Formula; Symmetry; Case; Method; Remark; Result; measured
β-InSe; -; neutral interstitial Li atom, supercell of 32 atoms; PBEsol+D3(BJ); -; "computed widest gap in the density of states around E_F 0.329 eV; computed E_LUMO − E_HOMO 0.000 eV"; InSe (P63/mmc): band gap 1.34 eV (as the energy of the lowest free exciton, at 17 K, by optical absorption, on a single crystal)
monoclinic AlInTe3; Cc, no. 9; Cd substituting for Al, 1 of 6 replaced; r2SCAN+D3(BJ)-ATM; -; "computed widest gap in the density of states around E_F 1.017 eV; computed E_LUMO − E_HOMO 0.025 eV"; -
monoclinic Pb8Se5Te3; C2/m, no. 12; As substituting for Te (site 1 of 2), 1 of 9 replaced; HSE06; -; "computed widest gap in the density of states around E_F 0.734 eV; computed E_LUMO − E_HOMO 0.000 eV"; -
In3Ga5TeSe7; P3m1; -; HSE06+D3(BJ); -; "computed widest gap in the density of states around E_F 0.487 eV; computed E_LUMO − E_HOMO 0.487 eV"; -
rhombohedral PdSrF6; R-3, no. 148; O substituting for F, 1 of 24 replaced; DD-r2SCANH; doubtful; computed widest gap in the density of states around E_F 6.461 eV; -
tetragonal AlGa6As7; I-4m2, no. 119; Hg substituting for Ga (site 3 of 3), 16.7% Hg substitution; HSE06; -; "computed widest gap in the density of states around E_F 0.553 eV; computed E_LUMO − E_HOMO 0.000 eV"; -
triclinic Al4In3P2As5; P1, no. 1; -; r²SCAN; -; "computed widest gap in the density of states around E_F 1.637 eV; computed E_LUMO − E_HOMO 1.637 eV"; -
monoclinic Al5In2As7; Cm, no. 8; Si substituting for Al (site 2 of 5), 1 of 15 replaced; PBEsol; -; "computed widest gap in the density of states around E_F 1.005 eV; computed E_LUMO − E_HOMO 0.000 eV"; -
kesterite ZnCu2GeS4; I-4, no. 82; Ru substituting for Ge, 1 of 4 replaced; DSH; -; "computed widest gap in the density of states around E_F 1.787 eV; computed E_LUMO − E_HOMO 1.787 eV"; undoped ZnCu2GeS4 (I-4): band gap 2.25 eV (single crystal, spectroscopic ellipsometry at room temperature)
orthorhombic Al3Ga2In3As8; P222, no. 16; neutral As-on-Al antisite (site 2 of 2), supercell of 32 atoms; HISS; -; "computed widest gap in the density of states around E_F 0.416 eV; computed E_LUMO − E_HOMO 0.380 eV"; -
trigonal Zn2BeMgTe4; P3m1, no. 156; -; DD-PBE0; -; "computed widest gap in the density of states around E_F 2.601 eV; computed E_LUMO − E_HOMO 2.601 eV"; -
rhombohedral SnPbSSe; R-3m, no. 166; -; HSE06; -; "computed widest gap in the density of states around E_F 0.233 eV; computed E_LUMO − E_HOMO 0.233 eV"; -
tetragonal TaKN2; I-42d, no. 122; neutral interstitial O atom, supercell of 32 atoms; r²SCAN; -; "computed widest gap in the density of states around E_F 3.038 eV; computed E_LUMO − E_HOMO 3.038 eV"; undoped TaKN2 (Pbca): band gap 2.5 eV (powder, diffuse reflectance)
monoclinic Na2CS3; C2/c, no. 15; neutral interstitial Li atom, supercell of 36 atoms; HSE06; -; "computed widest gap in the density of states around E_F 2.184 eV; computed E_LUMO − E_HOMO 0.000 eV"; -
triclinic MoW3S3Te5; P1, no. 1; Cl substituting for S (site 3 of 3), 1 of 6 replaced; GAM; -; "computed widest gap in the density of states around E_F 0.326 eV; computed E_LUMO − E_HOMO 0.000 eV"; -
monoclinic Mo2S3Te; P2/m, no. 10; neutral S vacancy (site 3 of 3), supercell of 24 atoms; HSE06+D3(BJ); -; "computed widest gap in the density of states around E_F 0.381 eV; computed E_LUMO − E_HOMO 0.381 eV"; -
rhombohedral MgBaS2O8; R-3, no. 148; -; DD-PBE0; -; "computed widest gap in the density of states around E_F 10.30 eV; computed E_LUMO − E_HOMO 10.30 eV"; -
rhombohedral SnZnO3; R32, no. 155; neutral interstitial F atom, supercell of 40 atoms; DD-r2SCANH; doubtful: the k-mesh, or the interpolation on it, may be too coarse; computed widest gap in the density of states around E_F 3.116 eV; SnZnO3 (phase not stated): band gap 3.5 eV (1e+20 carriers per cm³)
monoclinic SnZnCu2O4; C2/m, no. 12; -; TPSSh; -; "computed widest gap in the density of states around E_F 1.285 eV; computed E_LUMO − E_HOMO 1.285 eV"; -
hexagonal diamond Si; P63/mmc; -; r2SCANh; -; "computed widest gap in the density of states around E_F 1.047 eV; computed E_LUMO − E_HOMO 1.047 eV"; band gap 1.2 eV (4-layer polytype, optical transmission)
monoclinic CaBaGeS4; P2_1/m, no. 11; neutral Ge-on-Ca antisite, supercell of 56 atoms; LDA; -; "computed widest gap in the density of states around E_F 2.187 eV; computed E_LUMO − E_HOMO 2.187 eV"; -
M'-LuTaO4; P2/c; -; vdW-DF2; doubtful: it relaxed to a cell whose proportions differ from the given one's by over 8%; "computed widest gap in the density of states around E_F 4.086 eV; computed E_LUMO − E_HOMO 4.086 eV"; -
tetragonal Al3Ga2N5; I4/mmm, no. 139; -; HSE06; -; "computed widest gap in the density of states around E_F 3.401 eV; computed E_LUMO − E_HOMO 3.401 eV"; Al3Ga2N5 (alloy, P63mc): band gap 5.0 eV (film, 10 K, band-edge photoluminescence peak)
tetragonal ScGe2TaO8; I-4, no. 82; -; DD-r2SCANH; -; "computed widest gap in the density of states around E_F 6.041 eV; computed E_LUMO − E_HOMO 6.041 eV"; -